First-principles data

TlAgTe [P-6m2, hexagonal] | LDA | V/N: 27.8 Å³/atom; vs measured: TlAgTe (Pnma): volume = 27.63 Å³/atom (diffraction)
La₂AsTe [P4/mmm, tetragonal] | LDA | V/N: 30.2 Å³/atom
rock-salt titanium(III) nitride | MACE-MPA-0 (machine-learned potential) | V/N: 9.5 Å³/atom; vs measured: volume = 9.51 Å³/atom (diffraction)
CsNa₂Bi [Pmmn, orthorhombic], -1.5% [010] uniaxial strain | r²SCAN | V/N: 41.2 Å³/atom
MnAl [Pm-3m], +1.6% biaxial strain in the (110) plane | MACE-MPA-0 (machine-learned potential) | V/N: 13.4 Å³/atom
ilmenite-type magnesium metagermanate [R-3, rhombohedral], -3% [0001] uniaxial strain | r²SCAN | V/N: 9.5 Å³/atom; vs measured: unstrained MgGeO3 (R-3): volume = 9.67 Å³/atom (diffraction)
BeCdZn₃Se₅ [Imm2, orthorhombic] | r²SCAN | V/N: 22.7 Å³/atom
Ga₇As₅Sb₂ [I-4m2, tetragonal] | PBEsol | V/N: 24.3 Å³/atom